NaInTe2 (I4/mcm): theory against experiment

Lattice constant c
- calculated, optB88-vdW: 7.257 Å
- calculated, PBE0: 7.235 Å
- calculated, LDA: 7.034 Å
- calculated, revTPSS: 7.166 Å
- calculated, r2SCAN: 7.25 Å
- calculated, r²SCAN+rVV10: 7.198 Å
- calculated, rVV10: 7.311 Å
- calculated, PBE: 7.273 Å
- calculated, HSE06+D3: 7.059 Å
- calculated, LAK: 7.398 Å
- calculated, PBEsol: 7.124 Å
- calculated, vdW-DF3-opt2: 7.187 Å
- calculated, HSE06: 7.217 Å
- calculated, AM05: 7.16 Å
- expt.: 7.27 Å (diffraction)

Lattice constant a
- calculated, RPBE: 8.615 Å
- calculated, revPBE: 8.576 Å
- calculated, optB88-vdW: 8.334 Å
- calculated, PBE0: 8.355 Å
- calculated, AM05: 8.309 Å
- calculated, r²SCAN+rVV10: 8.279 Å
- calculated, r²SCAN+D4: 8.314 Å
- calculated, r2SCAN: 8.374 Å
- calculated, PBEsol: 8.219 Å
- calculated, HSE06+D3: 8.039 Å
- calculated, HSE06: 8.352 Å
- calculated, PBE: 8.418 Å
- calculated, LDA: 8.108 Å
- calculated, revPBE+D3: 8.09 Å
- expt.: 8.33 Å

Volume
- calculated, HSE06+D3: 28.51 Å³/atom
- calculated, LDA: 28.9 Å³/atom
- calculated, LAK: 34.05 Å³/atom
- calculated, revPBE+D3: 29.09 Å³/atom
- calculated, r2SCAN: 31.83 Å³/atom
- calculated, revPBE: 33.88 Å³/atom
- calculated, HSE06: 31.6 Å³/atom
- calculated, rVV10: 32.14 Å³/atom
- calculated, PBEsol: 30.08 Å³/atom
- calculated, PBE0: 31.56 Å³/atom
- calculated, r²SCAN+rVV10: 30.84 Å³/atom
- calculated, PBE: 32.21 Å³/atom
- calculated, vdW-DF2: 35.28 Å³/atom
- calculated, PET-OMat-S+D3(BJ) (machine-learned potential): 29.81 Å³/atom
- expt.: 31.53 Å³/atom (diffraction)